First-principles data

formula; symmetry; system; theory; result; measured
Ge2SbBiS5; P3m1; -; HSE06@PBE; calculated minimum direct band gap 0.851 eV; -
ZrO2; No. 137; uniaxial strain ∥ [001]: -2.4%; HSE06@PBE; calculated minimum direct band gap 5.910 eV; ZrO2 (tetragonal, P42/nmc): smallest direct gap = 5.87 eV (film, nanostructure, 5 nm layers in Al2O3 nanolaminate, Al2O3 absorption subtracted, optical transmission and reflection)
Ba2ZrPbO6; No. 123; -; DFT (PBE); calculated minimum direct band gap 0.886 eV; -
GeHfO4; No. 65; -; revPBE; calculated minimum direct band gap 1.552 eV; -
InGaN2; Pmn21; -1% uniaxial strain along [010]; HSE06@PBE; calculated minimum direct band gap 1.315 eV; In0.5Ga0.5N (alloy, wurtzite, P63mc): band gap = 1.75 eV (film, 295 K, optical absorption)
WMoS2Se2; No. 187; under 2 GPa; GFN1-xTB (tight binding); calculated minimum direct band gap 0.674 eV; WMoS2Se2 (alloy, P63/mmc): optical gap = 1.74 eV (nanostructure, UV-Vis absorbance)
CsSbO2; No. 15; -; DFT (PBEsol); calculated minimum direct band gap 2.375 eV; -
wurtzite MgO; P63mc; on the lattice of ZnO; DFT-LDA; calculated minimum direct band gap 3.859 eV; unstrained MgO (Fm-3m): band gap = 7.77 eV (reflectance)
Bi3SbSeTe5; No. 6; uniaxial ε_[100] = -2.4%, ε⊥ = 0; PBE0@PBE; calculated minimum direct band gap 0.944 eV; -
Na4Mn4PAs3; No. 25; (100)-layered antiferromagnetic order; HSEsol; "calculated minimum direct band gap 1.789 eV; largest atomic spin magnetic moment 3.936 μB"; -
double perovskite Ba2ScNbO6; -; -; HSE06 hybrid DFT; calculated minimum direct band gap 4.104 eV; -
In6PAs5; No. 8; ε_biax = -4.5% in the (100) plane; r2SCAN meta-GGA; calculated minimum direct band gap 0.240 eV; -
CaTiO3; No. 221; in the CaZrO3 lattice; r2SCAN meta-GGA; calculated minimum direct band gap 2.417 eV; unstrained CaTiO3 (orthorhombic perovskite, Pnma): smallest direct gap = 3.5 eV (Gamma-Gamma, approximate)
Hf2SnSiO8; No. 2; ε_biax = +0.5% in the (010) plane; HSE06@PBE; calculated minimum direct band gap 4.799 eV; -
ZrSiC2; No. 186; -; HSE06 hybrid DFT; calculated minimum direct band gap 1.569 eV; -
InGaAlP3; No. 156; -; AM05; calculated minimum direct band gap 1.122 eV; -
ScInAl2O6; No. 164; under 6 GPa; HSE06 hybrid DFT; calculated minimum direct band gap 5.028 eV; -
YGa2AlP4; No. 6; -; DFT-LDA; calculated minimum direct band gap 1.125 eV; -
AsSbSe2Te; -; nanosheet; HSE06 hybrid DFT; calculated minimum direct band gap 1.383 eV; -
Zn3S2Se; No. 156; under 6 GPa; DFT (PBE); calculated minimum direct band gap 1.895 eV; -
BaSnO2; No. 160; -; r2SCAN+rVV10; calculated minimum direct band gap 2.595 eV; -
jadeite (NaAlSi2O6); -; -; DFT (PBEsol); calculated minimum direct band gap 5.281 eV; -
Pb4Mg4S7Se; No. 8; ε_biax = -1% in the (100) plane; DFT (PBEsol); calculated minimum direct band gap 1.552 eV; -
BaGe2O5; No. 2; -; HSE06@PBE; calculated minimum direct band gap 4.032 eV; -